Simulation summary

ZrRuSi (Pnma), +1.2% uniaxial strain along [001]; r2SCAN+SOC; DOS within ~0.4 eV of E$_{F}$ 0.446 states/eV per atom
Al$_{2}$Fe$_{5}$Si (Fmmm, no. 69); GGA-PBEsol; DOS within ~0.4 eV of E$_{F}$ 0.760 states/eV per atom; highest spin moment of any atom 2.107 μB
TiCr2VC2 (P63/mmc); GGA-PBEsol (remark: doubtful); DOS within ~0.4 eV of E$_{F}$ 0.872 states/eV per atom; highest spin moment of any atom 0.524 μB
Sn$_{2}$CuSb$_{3}$ (Cc, no. 9), at a pressure of 1 GPa; r²SCAN; DOS within ~0.4 eV of E$_{F}$ 0.116 states/eV per atom
Ta4ReSe10 (Cm); r²SCAN; DOS within ~0.4 eV of E$_{F}$ 0.397 states/eV per atom
Nb$_{4}$TeS$_{7}$ (P3m1, no. 156); GFN1-xTB (tight binding) (remark: doubtful: it relaxed to a cell whose proportions differ from the given one's by over 8%); DOS within ~0.4 eV of E$_{F}$ 1.047 states/eV per atom
MnCr2GeS6 (R3), R3 order with 25% unlike pairs; r²SCAN; DOS within ~0.4 eV of E$_{F}$ 0.306 states/eV per atom; degree of spin polarisation around E$_{F}$ 36.63 %; highest spin moment of any atom 4.199 μB; E$_{rel}$ (reference: R3 ordering, 100% unlike pairs) 6.456 meV per atom
TaIr3O8 (R-3); r²SCAN; DOS within ~0.4 eV of E$_{F}$ 0.398 states/eV per atom
HfZr$_{3}$Se$_{2}$Te$_{6}$ (P2/m, no. 10); v2-sregTM; DOS within ~0.4 eV of E$_{F}$ 0.247 states/eV per atom
Ga$_{2}$MnSr$_{2}$O$_{6}$ (R$\bar{3}$m, no. 166), at a pressure of 5 GPa; TASK; DOS within ~0.4 eV of E$_{F}$ 0.082 states/eV per atom; degree of spin polarisation around E$_{F}$ 84.82 %; highest spin moment of any atom 3.276 μB
Cu$_{4}$Ge$_{2}$Se$_{3}$S$_{3}$ (Pmm2, no. 25), Pmm2 site ordering, fraction of unlike pairs = 50%; GGA-PBEsol; DOS within ~0.4 eV of E$_{F}$ 0.346 states/eV per atom; E$_{rel}$ (reference: Pmm2 ordering, 56% unlike pairs) 58.10 meV per atom
TaPd$_{3}$TeSe$_{7}$ (Pm, no. 6), -2.4% [001] uniaxial strain; r2SCAN+SOC; DOS within ~0.4 eV of E$_{F}$ 0.412 states/eV per atom
Fe2Co9Pd (P3m1), +1% uniaxial strain along [0001]; GGA-PBEsol (remark: doubtful); DOS within ~0.4 eV of E$_{F}$ 1.075 states/eV per atom
USb2 (Pnma); AM05; DOS within ~0.4 eV of E$_{F}$ 2.354 states/eV per atom; degree of spin polarisation around E$_{F}$ 82.38 %; highest spin moment of any atom 2.014 μB; vs measured: USb2 (P4/nmm): ordered moment = 1.9 μB (single crystal, for U, elastic neutron scattering)
Al$_{6}$PtIrRh$_{4}$ (P4/mmm, no. 123); WC; DOS within ~0.4 eV of E$_{F}$ 0.311 states/eV per atom
4Hc-TaSe$_{2}$, +1% (0001) biaxial strain; r2SCAN+D3(BJ); DOS within ~0.4 eV of E$_{F}$ 0.647 states/eV per atom; energy relative to the unstrained structure 3.035 meV per atom; average in-plane stress (tensile positive) 2.170 GPa